DFT results

V2CN (P-3m1), +1% [0001] uniaxial strain; CHGNet 0.3.0 (machine-learned potential); atomic volume 8.8 A^3/atom
CuS (cupric sulfide) (P4_2/mmc), +0.5% [110] uniaxial strain; GGA-PBE; atomic volume 18.4 A^3/atom [expt.: unstrained CuS (P63/mmc): volume 16.82 Å³/atom (55 K, diffraction)]